Calculated properties

crystal  symmetry  method  result  lab value
(010)-oriented β-MoB surface  Cmcm  r2SCAN meta-GGA  E_vac − E_F 4.60 eV  -
cubic GaP  -  r2SCAN meta-GGA  atomic volume 20.3 Å^3/atom  volume = 20.24 Å³/atom (diffraction)